Calculated properties

With r2SCAN, we obtain for TaSiAs (P4/nmm) a volume of 16 Å³ per atom. In the lab, TaSiAs (P4/nmm) shows a volume of 16.03 Å³/atom (diffraction).
Calculations on Al on Mg's site in Mg2CdS3 (Fdd2) (site 8a at 0 0 0) with HSE06 yield a transition level above valence band (+1/0) of 3.50 eV and a transition level below conduction band (+1/0) of 0.07 eV.
Calculations on the (20-1) surface of LaAg2F6 (C2/m) (ending in F over Ag, F and F) with r2SCAN yield an outer atoms move out from slab middle (F) of -0.03 Å.
With r2SCAN, we obtain for the (101) surface of AuSn4 (I41/a) (ending in Sn over Sn, Sn, Sn and Au and, on the other side, ending in Sn over Sn and Au) a mean surface energy of 0.39 J/m² and a mean tensile surface stress averaged over directions of 1.2 N/m.
Calculations on a Te-on-Zn antisite defect (Te_Zn) in Zn8TeSe7 (F-43m) (16e site (0.62, 0.62, 0.62)) with r²SCAN with HSE06 band edges (remark: further charges may be stable) yield a transition level above valence band (-1/-2) of 2.10 eV and a transition level below conduction band (-1/-2) of 0.03 eV.
Calculations on the P vacancy (V_P) in chalcopyrite MgSiP2 (I-42d) with HSE06 (remark: further charges may be stable) yield a transition level above valence band (+3/+1) of 0.37 eV, a transition level below conduction band (+3/+1) of 1.63 eV, a transition level above valence band (+1/0) of 1.13 eV, a transition level below conduction band (+1/0) of 0.87 eV, a transition level above valence band (0/-1) of 1.51 eV and a transition level below conduction band (0/-1) of 0.49 eV.
With r²SCAN+U, we obtain for a random alloy of V1.5Ti0.5O3 (C2/c) a mean sizes of spin moments in atomic spheres (V) of 1.64 μB.
With HSE06, we obtain for Cu2ZrF8(001) surface (I222) (Cu termination above 2 F, from the bulk band edges) an electron affinity of 4.3 eV.